Task: estimate the r2SCAN+rVV10 result for Ge$_{3}$SiI$_{6}$ (P3m1, #156).
Answer: computed band gap 0.2 eV

Q: What does HSE give for Sr$_{2}$MgP$_{2}$ (Cmc2$_{1}$, #36)?
A: The computed band gap is 2.0 eV.

Task: estimate the GGA-PBE result for Cd$_{2}$AsCl$_{2}$ (P2$_{1}$/c, #14).
Answer: computed band gap 1.1 eV

Task: estimate the HSE result for TlAuS$_{2}$ (C2/m, #12).
Answer: computed band gap 0.1 eV

Q: What does GGA-PBE give for Y2HgF7 (C2/m)?
A: The computed band gap is 2.4 eV.

Experimentally, CoAs3 (Im-3) has a band gap of 0.18 eV (skutterudite, polycrystal, hot-pressed, resistivity).
Q: What does GGA-PBE give for skutterudite CoAs$_{3}$?
A: The computed band gap is 0.0 eV.

Q: What does r²SCAN give for Ba$_{3}$LaCu$_{3}$NiO$_{8}$ (C2/c, #15)?
A: The computed band gap is 1.0 eV.

Q: What does r²SCAN give for ZrWCoB$_{6}$ (Pmma, #51)?
A: The computed band gap is 0.0 eV.

Q: What does HSE give for MgIn$_{2}$Te$_{4}$ (I$\bar{4}$2m, #121)?
A: The computed band gap is 1.5 eV.

Task: estimate the HSE result for Sr2MnIF5 (Immm).
Answer: computed band gap 5.4 eV

Task: estimate the HSE result for La2CrVO6 (P21/c).
Answer: computed band gap 2.7 eV

Task: estimate the DD-r2SCANH result for ScP$_{3}$O$_{9}$ (R32, #155).
Answer: computed band gap 11.0 eV

Q: What does DD-RSH-CAM give for MgS (F-43m)?
A: The computed band gap is 5.6 eV.

Task: estimate the HSE result for LaAuO$_{2}$ (Pbcm, #57).
Answer: computed band gap 1.0 eV

Q: What does r2SCANh give for Li$_{7}$Ge$_{2}$O$_{6}$F$_{3}$ (P$\bar{3}$1m, #162)?
A: The computed band gap is 6.9 eV.

Q: What does HSE give for LiLuSe2 (P2/m)?
A: The computed band gap is 2.1 eV.

Q: What does r²SCAN give for Lu$_{2}$Be$_{4}$O (P$\bar{6}$m2, #187)?
A: The computed band gap is 0.0 eV.

When LaHfO2N (Pnma) is measured, the band gap is 3.35 eV.
Task: estimate the an optimally tuned hybrid with spin-orbit coupling result for LaHfO$_{2}$N (Ima2, #46).
Answer: computed band gap 3.7 eV

Measurements on Mg2NiH4 (low-temperature monoclinic, C2/c) find a band gap of 1.68 eV (powder, resistivity and reflection).
Task: estimate the HSE result for Mg$_{2}$NiH$_{4}$ (C2/m, #12).
Answer: computed band gap 0.6 eV

Q: What does r2SCAN+rVV10 give for TiFeAs (P4/nmm, #129)?
A: The computed band gap is 0.0 eV.

Q: What does HSE give for MnFeO4 (Imma)?
A: The computed band gap is 2.9 eV.

Task: estimate the GGA-PBE result for CsBrF$_{6}$ (R$\bar{3}$m, #166).
Answer: computed band gap 4.0 eV

Task: estimate the r2SCAN+U result for AgFe$_{2}$Cl$_{8}$ (C2/m, #12).
Answer: computed band gap 0.8 eV

Measurements on SiP2 (Pnma) find an optical gap of 2.06 eV (5.5 K, A-exciton photoluminescence).
Task: estimate the r2SCAN+rVV10 result for SiP$_{2}$ (R3, #146).
Answer: computed band gap 0.0 eV

Q: What does HSE give for NaAgF4 (C2/m)?
A: The computed band gap is 3.5 eV.

Task: estimate the HSE result for K$_{4}$BaS$_{3}$ (R$\bar{3}$m, #166).
Answer: computed band gap 3.4 eV

Q: What does PBE0 give for Mg$_{2}$B$_{2}$O$_{5}$ (P$\bar{1}$, #2)?
A: The computed band gap is 7.9 eV.

Measurements on CuNbO3 (C2/m) find a band gap of 2.0 eV (approximate value).
Q: What does HSE give for CuNbO3 (C2/m)?
A: The computed band gap is 2.2 eV.

Experiment gives Zr2Co (I4/mcm) a band gap of 0 eV (a metal, no gap).
Task: estimate the r²SCAN result for Zr$_{2}$Co (I4/mcm, #140) (no spin).
Answer: computed band gap 0.0 eV

Q: What does HSE give for MgAl3GeS5 (P-3m1)?
A: The computed band gap is 0.8 eV.

Task: estimate the r2SCANh result for TiTaO$_{4}$ (C2/m, #12).
Answer: computed band gap 0.0 eV

Task: estimate the HSE result for PbLuO2Cl (P21/m).
Answer: computed band gap 4.2 eV